First-principles data

r²SCAN gives cesium potassium iron sulfide (Cs2KFe2S4) (space group C2/m) a largest local moment of 3.34 μB, a saturation magnetization of 0.00 T and an energy of the lowest non-ferromagnetic order relative to the ferromagnetic state of -210 meV per magnetic atom.
GGA-PBE gives gadolinium rhodium boride (GdRh3B2) (space group P6/mmm) a largest local moment of 6.98 μB, a saturation magnetization of 1.02 T, a magnitude of the spin polarisation of the Fermi-level density of states of 5 % and an energy of the lowest non-ferromagnetic order relative to the ferromagnetic state of 3 meV per magnetic atom. Measurements on it find a saturation moment per atom of 1.283 μB.
r2SCAN+rVV10 predicts that gadolinium thorium osmium antimonide (GdTh2OsSb2) (space group P63/mmc) has a largest local moment of 7.13 μB, a saturation magnetization of 0.52 T, a magnitude of the spin polarisation of the Fermi-level density of states of 15 % and an energy of the lowest non-ferromagnetic order relative to the ferromagnetic state of 12 meV per magnetic atom.
r²SCAN predicts that iron osmium oxide (FeOs2O6) (space group P42/mnm) has a largest local moment of 3.65 μB, a saturation magnetization of 0.00 T, a magnitude of the spin polarisation of the Fermi-level density of states of 0.0 % and an energy of the lowest non-ferromagnetic order relative to the ferromagnetic state of -64 meV per magnetic atom.